Computed values

Task: estimate the MS2 result for CuAu-type NbIr.
Answer: isotropic shear modulus 116 GPa, isotropic Young's modulus 307 GPa, aggregate Poisson's ratio 0.320, elastic stiffness coefficient c11 475 GPa, elastic stiffness coefficient c12 149 GPa and elastic stiffness coefficient c13 209 GPa
Measurements on it find a Young's modulus of 268 GPa (L1_0).

Q: What does OFR2 give for V (space group Im-3m)?
A: The isotropic shear modulus is 31.4 GPa, the isotropic Young's modulus is 89.6 GPa, the aggregate Poisson's ratio is 0.424, the elastic stiffness coefficient c11 is 279 GPa, the elastic stiffness coefficient c12 is 157 GPa and the elastic stiffness coefficient c13 is 157 GPa.
In the lab, it shows a shear modulus of 47 GPa (bcc), a Young's modulus of 134 GPa, a Poisson's ratio of 0.365 (isotropic mean value), a C11 of 228 GPa (single crystal) and a C12 of 118.7 GPa (cubic, single crystal, 300 K).

Task: estimate the revTPSS result for C15 ZrCr2 (space group Fd-3m).
Answer: isotropic shear modulus 58.7 GPa, isotropic Young's modulus 160 GPa, aggregate Poisson's ratio 0.363, elastic stiffness coefficient c11 267 GPa, elastic stiffness coefficient c12 160 GPa and elastic stiffness coefficient c13 160 GPa

Task: estimate the r2SCAN0 result for cubanite (CuFe2S3) (space group Pnma).
Answer: isotropic shear modulus 24.5 GPa, isotropic Young's modulus 65.5 GPa, aggregate Poisson's ratio 0.339, elastic stiffness coefficient c11 101 GPa, elastic stiffness coefficient c12 43.2 GPa and elastic stiffness coefficient c13 46.5 GPa

Q: What does MS2 give for CdSiP2 (space group I-42d)?
A: The isotropic shear modulus is 42.5 GPa, the isotropic Young's modulus is 109 GPa, the aggregate Poisson's ratio is 0.287, the elastic stiffness coefficient c11 is 129 GPa, the elastic stiffness coefficient c12 is 61.9 GPa and the elastic stiffness coefficient c13 is 69.0 GPa.

Task: estimate the optB88-vdW result for β-brass (CuZn).
Answer: isotropic shear modulus 28.0 GPa, isotropic Young's modulus 77.8 GPa, aggregate Poisson's ratio 0.387, elastic stiffness coefficient c11 121 GPa, elastic stiffness coefficient c12 112 GPa and elastic stiffness coefficient c13 112 GPa
When CuZn (Pm-3m) is measured, the shear modulus is 36.9 GPa (298 K, Hill average of single-crystal elastic constants, ultrasonic), the Poisson's ratio is 0.356 (298 K, adiabatic, Hill average of single-crystal elastic constants, ultrasonic), the C11 is 127.9 GPa (beta-brass, single crystal, 298 K, ultrasonic pulsing) and the C12 is 109.7 GPa (bcc, single crystal, ordered). When CuZn (bcc) is measured, the Young's modulus is 98.067 GPa (polycrystal).

Task: estimate the PBE+D3 result for face-centered cubic Pd.
Answer: isotropic shear modulus 50.9 GPa, isotropic Young's modulus 140 GPa, aggregate Poisson's ratio 0.379, elastic stiffness coefficient c11 233 GPa, elastic stiffness coefficient c12 174 GPa and elastic stiffness coefficient c13 174 GPa
In experiments on it, the shear modulus is 43 GPa (polycrystal, coarse-grained, fully dense), the Young's modulus is 121 GPa, the Poisson's ratio is 0.39 (fcc), the C11 is 227.1 GPa (fcc, 298 K) and the C12 is 176.1 GPa (0 K, adiabatic).

Q: What does MS2 give for perovskite KNiF₃?
A: The isotropic shear modulus is 46.3 GPa, the isotropic Young's modulus is 118 GPa, the aggregate Poisson's ratio is 0.277, the elastic stiffness coefficient c11 is 170 GPa, the elastic stiffness coefficient c12 is 47.9 GPa and the elastic stiffness coefficient c13 is 47.9 GPa.
Measurements on KNiF3 (Pm-3m) find a shear modulus of 45.6 GPa (VRH average of elastic constants of Rousseau et al.) and a Poisson's ratio of 0.273 (cubic perovskite, 298 K, Hill average of measured single-crystal elastic constants, ultrasonic pulse).

Q: What does BEEF-vdW give for diopside (CaMgSi₂O₆) (space group C2/c)?
A: The isotropic shear modulus is 65.2 GPa, the isotropic Young's modulus is 160 GPa, the aggregate Poisson's ratio is 0.231, the elastic stiffness coefficient c11 is 187 GPa, the elastic stiffness coefficient c12 is 62.0 GPa and the elastic stiffness coefficient c13 is 48.4 GPa.
In experiments on it, the shear modulus is 67 GPa (Ca-pyroxene), the Young's modulus is 170 GPa (diopside, sintered bioceramic) and the Poisson's ratio is 0.252 (diopside, single crystal, 298 K, Hill average from single-crystal elastic constants, Brillouin scattering).

Q: What does r2SCAN0 give for ZnAl₂O₄ spinel (space group Fd-3m)?
A: The isotropic shear modulus is 116 GPa, the isotropic Young's modulus is 298 GPa, the aggregate Poisson's ratio is 0.281, the elastic stiffness coefficient c11 is 324 GPa, the elastic stiffness coefficient c12 is 178 GPa and the elastic stiffness coefficient c13 is 178 GPa.
Measurements on it find a shear modulus of 95.1 GPa (gahnite, Voigt-Reuss-Hill average, Brillouin scattering), a Young's modulus of 282 GPa (polycrystal), a C11 of 295 GPa (spinel, single crystal, 298 K, Brillouin scattering) and a C12 of 163 GPa (spinel, single crystal, 298 K, Brillouin scattering).

Q: What does rVV10 give for YAlO3 (space group Pnma)?
A: The isotropic shear modulus is 111 GPa, the isotropic Young's modulus is 278 GPa, the aggregate Poisson's ratio is 0.256, the elastic stiffness coefficient c11 is 291 GPa, the elastic stiffness coefficient c12 is 128 GPa and the elastic stiffness coefficient c13 is 116 GPa.

Q: What does PBE0 give for rocksalt CrN?
A: The isotropic shear modulus is 211 GPa, the isotropic Young's modulus is 506 GPa, the aggregate Poisson's ratio is 0.196, the elastic stiffness coefficient c11 is 638 GPa, the elastic stiffness coefficient c12 is 97.1 GPa and the elastic stiffness coefficient c13 is 97.1 GPa.
In experiments on CrN (Fm-3m), the Young's modulus is 400 GPa (B1-NaCl). In experiments on CrN (Fm-3m), the Poisson's ratio is 0.22 (film) and the C11 is 540 GPa (film, X-ray diffraction strain analysis of a polycrystalline coating).